PbClBr (P4/nmm) by GW (G0W0@PBE) => theoretical lowest direct bandgap 4.010 eV
Pb₃Mg₂Se₅ (I4/mmm), +0.8% [100] uniaxial strain by PBE => electron band mass 0.21 m0
Ni₃CoSi₈ (P4/mmm), -1% (001) biaxial strain by GFN1-xTB (tight binding) => strain-induced change in total energy 1.087 meV per atom, average in-plane normal stress (+ tensile, − compressive) -0.710 GPa
beta-tin Si (I41/amd) by PBE => calculated density 3.024 g/cm^3, mean nearest-neighbour distance 2.498 angstrom, lattice parameter along the a axis 4.816 angstrom, cell parameter along the c axis 2.660 angstrom, shortest distance between silicon and a neighbouring atom 2.498 angstrom [measured: Si (α): density 2.33 g/cm³ (298 K)]
GaSbSe₂Te, 2D sheet, +4.5% in-plane biaxial strain by PET-MAD-S 1.6 (machine-learned potential) (remark: without LO-TO splitting) => highest Γ-point phonon frequency 195 cm⁻¹
MnZnTi2O6 (R3), +1.5% shear strain between [1-100] and [11-20] by rigid-ion Morse (force field) => strain-induced change in total energy 0.715 meV per atom, shearing stress 1.419 GPa
rock-salt SnTe (Fm-3m) by r2SCAN => compression modulus 44 GPa [measured: bulk modulus 42 GPa (NaCl type, mean cation polyhedral modulus, equals crystal's by symmetry)]
MoWTe₄ (P6̄m2) by PET-OMat-S+D3(BJ) (machine-learned potential) => ΔEf -0.18 eV/atom
Zn₅Ce (P6/mmm) by MACE-MPA-0 (machine-learned potential) => ΔEf -0.25 eV/atom
In₂PAs (P4̄m2) by LDA => compression modulus 65 GPa
Hg₂Pr (P6/mmm), strained +3.6% in shear between [11̄00] and [0001] by PBE (remark: not the ground state) => average DOS within approximately ±0.2 eV of the Fermi level 1.913 states/eV per atom, mean magnitude of the group velocity on the Fermi surface 1.574 10⁵ m/s, near-EF spin polarization 78.82 %, maximum site-projected spin moment 2.255 μ_B, strain-induced change in total energy 1.612 meV per atom, shearing stress 0.584 GPa
Ga3Al4As7 (R3m), R3m order with 29% unlike pairs by PBE+D3(BJ) (remark: doubtful: it includes the strain energy of another functional's geometry) => ΔEf -0.35 eV/atom
PtNi (R3̄m), -1% (0001) biaxial strain by PBE (remark: doubtful) => strain-induced change in total energy 3.816 meV per atom
VOS (Pmn2₁) by r2SCAN+rVV10 => magnetic moment per atom 0.33 μB/atom
SnCo₂CdO₆ (R3) by PET-OMat-S (machine-learned potential) => single-crystal elastic constant C44 76.09 GPa
TiMo3N4 (P2/m) by PBEsol => ΔEf -0.94 eV/atom
NbFePb₂O₆ (Pmm2), AFM, alternating (100) planes by LAK (remark: doubtful: it includes the strain energy of another functional's geometry) => total energy with respect to the ferromagnetically initialised solution -406.5 meV per Fe atom
ZnMnTe₂ (P4̄m2), -1.5% (001) biaxial strain by PBEsol => lattice parameter along the a axis 4.220 angstrom, cell parameter along the c axis 6.307 angstrom, calculated density 5.551 g/cm^3, mean nearest-neighbour distance 2.628 angstrom, d_min(Te–first shell) 2.622 angstrom, maximum first-shell bond length around tellurium 2.647 angstrom
Mo₅W₂N₇ (P6̄m2), +2% (0001) biaxial strain by r2SCAN => average volume per atom 10.5 A^3/atom
rock-salt ScN (Fm-3m) by r2SCAN+rVV10 => compression modulus 218 GPa [measured: bulk modulus 221 GPa (powder, synchrotron XRD in a diamond anvil cell to 53.9 GPa)]
Ti₂CSi (Pmmn) by r2SCAN => average volume per atom 13.2 A^3/atom
Hg₂SSe (R3̄m) by PET-MAD-S 1.6 (machine-learned potential) (remark: without LO-TO splitting) => highest Γ-point phonon frequency 196 cm⁻¹
beta-Si3N4 (P63/m), -0.5% biaxial strain in the (10-10) plane by PET-MAD-S 1.6 (machine-learned potential) => strain-induced change in total energy 0.750 meV per atom, average in-plane normal stress (+ tensile, − compressive) -2.348 GPa
thiospinel Co₂ZnS₄ by RPBE => ΔEf -0.51 eV/atom